Computed values

## LiNaH₂Se₂ (P1)
optB88-vdW results
remark: doubtful: it includes the strain energy of another functional's geometry
energy relative to the composition-weighted average of LiHSe and NaHSe in their Cc forms: -3.369 meV/atom

## PtRu (P4/mmm), +4.5% shear strain between [100] and [001]
vdW-DF-cx results
remark: without LO-TO splitting
highest-frequency Γ mode without LO–TO splitting: 225 cm-1

## GaY₂ (I4/mmm)
MACE-MPA-0 (machine-learned potential) results
single-crystal elastic constant C44: 34.45 GPa
VRH Poisson's ratio: 0.296
longitudinal acoustic velocity (polycrystalline average): 4.129 km s⁻¹
aggregate shear-wave velocity VS: 2.222 km s⁻¹
Debye temperature ΘD from the average sound velocity: 247.1 K

## RuScNaH₆ (F-43m)
r2SCAN results
formation enthalpy: -0.50 eV per atom

## Be2CdSSe2 (Cmc21)
PET-MAD-S 1.6 (machine-learned potential) results
minimum optical phonon frequency ω_min at the Γ point (imaginary modes negative): 61.03 cm-1

## tin monosulfide (SnS) (Cmc2₁)
optB88-vdW results
calculated minimum direct energy gap: 1.185 eV
observed: SnS (alpha-SnS, orthorhombic Pnma): smallest direct gap 1.3 eV (single crystal, 300 K, spectroscopic ellipsometry)

## CrB-type scandium monosilicide (Cmcm), at 5 GPa
r2SCAN results
V/N: 17.3 Å^3/atom

## SrGaAlSe4 (P4/nbm)
PBEsol+D3 results
hole effective mass (harmonic mean over directions): 0.648 mₑ

## PtZrHfSe₆ (P3m1), +3.38% shear strain between [11-20] and [1-100]
SCAN+rVV10 results
calculated bandgap energy: 0.22 eV

## methane (CH₄) (I-43m), at 1 GPa
PET-OMat-S+D3(BJ) (machine-learned potential) results
remark: without LO-TO splitting
highest-frequency Γ mode without LO–TO splitting: 3102 cm-1

## GaCuMo₂ (Pmmm)
LDA results
electronic DOS in a window of about ±0.2 eV centered on the Fermi energy: 0.553 states/eV per atom
average electron speed at the Fermi level: 5.266 10⁵ m/s

## Pt₂K₄Se₃S (C2)
r2SCAN results
CBM effective mass: 0.60 mₑ

## CdSn₄Se₅ (I4/m)
PBEsol results
formation enthalpy: -0.44 eV per atom

## Y₂AsN (P4/mmm), at 2.5 GPa
MACE-MPA-0 (machine-learned potential) results
V/N: 19.6 Å^3/atom

## Pd₂ReTi₃ (P4/mmm)
PBEsol results
V/N: 15.1 Å^3/atom

## Ti5Mo (P-3m1)
SevenNet-0 (machine-learned potential) results
V/N: 16.6 Å^3/atom